DFT results

PET-OMat-S (machine-learned potential) predicts that intermetallic Nb2W2Mo [I4/mmm, tetragonal] ((001) plane strained biaxially by +3%) has a volume of 17.5 A^3/atom.

GGA-PBE predicts that HgGa [Aem2] has a volume of 24.5 A^3/atom.

GGA-PBE gives BaPbPI [Pmm2, orthorhombic] (at 0.5 GPa) a volume of 47.4 A^3/atom.

PET-MAD-S 1.6 (machine-learned potential) gives BiCuSO [P4/nmm, tetragonal] a volume of 16.1 A^3/atom.

GGA-PBEsol predicts that wurtzite GaN [P63mc] (+3% biaxial strain in the (0001) plane) has a volume of 11.9 A^3/atom. Experimentally, unstrained GaN (P63mc) has a volume of 11.52 Å³/atom (diffraction).

PET-MAD-S 1.6 (machine-learned potential) gives the magnesium zinc oxide MgZnO2 [R3m, rhombohedral] ((0001) plane strained biaxially by -0.8%) a volume of 11.7 A^3/atom.

GGA-PBE gives indium pyrosilicate (In2Si2O7) [C2/m, monoclinic] a volume of 12.5 A^3/atom. Experimentally, it has a volume of 11.89 Å³/atom (300 K, diffraction).

GGA-PBE gives Sr2CP2Cl2 [C2/m, monoclinic] ((001) plane strained biaxially by -1%) a volume of 27.4 A^3/atom.

PET-OMat-S (machine-learned potential) gives CuZrWO6 [P42nm] (-1% biaxial strain in the (110) plane) a volume of 11.9 A^3/atom.

GGA-PBE predicts that BaSrTi2O6 [Fm-3m] (+1% uniaxial strain along [110]) has a volume of 12.7 A^3/atom.

GGA-PBEsol gives cobalt monoboride (CoB) [Cmcm, orthorhombic] a volume of 7.6 A^3/atom. When CoB (Pnma) is measured, the volume is 7.86 Å³/atom (diffraction).

PET-OMat-S (machine-learned potential) gives intermetallic Pd3AuSn2 [P-3m1, trigonal] (uniaxial strain ∥ [1-100]: -1%) a volume of 17.8 A^3/atom.

SevenNet-l3i5+D3(BJ) (machine-learned potential) gives Cu10Hg2Sb4S13 [I-42m, tetragonal] ((001) plane strained biaxially by -1%) a volume of 19.1 A^3/atom.

GGA-PBEsol gives the rubidium potassium aluminum hydride RbKAl2H8 [Cmmm, orthorhombic] a volume of 11.8 A^3/atom.

PBE+U gives the gadolinium hafnium oxide Gd2HfO5 [Cmcm, orthorhombic] a volume of 16.3 A^3/atom.

MS2 gives SnCdSe2 [P4/mmm] (-2.4% uniaxial strain along [001]) a volume of 24.1 A^3/atom.